Computed values

Li4Fe3F12 (R-3); r2SCAN+U; formation energy: -2.9 eV/atom
Cs2Pb2S3 (R-3m); HSE06 hybrid DFT; calculated bandgap: 1.3 eV
gaspéite (nickel carbonate); r2SCAN meta-GGA; net magnetic moment μ: 0.0 Bohr magnetons per atom
V5O4H(OH) (Cm); r2SCAN+U+rVV10; net magnetic moment μ: 0.0 Bohr magnetons per atom
Hf5C4 (P-3m1, no. 164), NM calculation; r2SCAN meta-GGA; density: 12.54 g/cm^3; E_coh per atom: 7.90 eV/atom; electronic density of states at the Fermi level N(E_F): 0.30 per eV per atom
Rb2CoPdCl6 (P4/mmm); r2SCAN+U+rVV10; maximum magnetic moment on an individual atom: 2.61 Bohr magnetons; J_s: 0.00 T; lowest energy among non-FM spin configurations, referenced to FM: -91 meV per magnetic atom
Na3CuF4 (C2, no. 5); HSE06 hybrid DFT; calculated lowest direct bandgap: 4.44 eV
Ba2BC2N2(CN) (Cm); r2SCAN meta-GGA; net magnetic moment μ: 0.0 Bohr magnetons per atom
K5Te3 (I4/m, no. 87); r2SCAN+rVV10; V/N: 37 A^3/atom [experimental value: volume = 37.56 Å³/atom (diffraction)]
SrBC2Cl (Ama2); r2SCAN meta-GGA; bulk modulus: 69 GPa
BiFeO3 (Pcca); r2SCAN meta-GGA; formation energy: -1.5 eV/atom
Cs3SbSe3 (P213, no. 198); HSEsol; formation energy: -1.1 eV/atom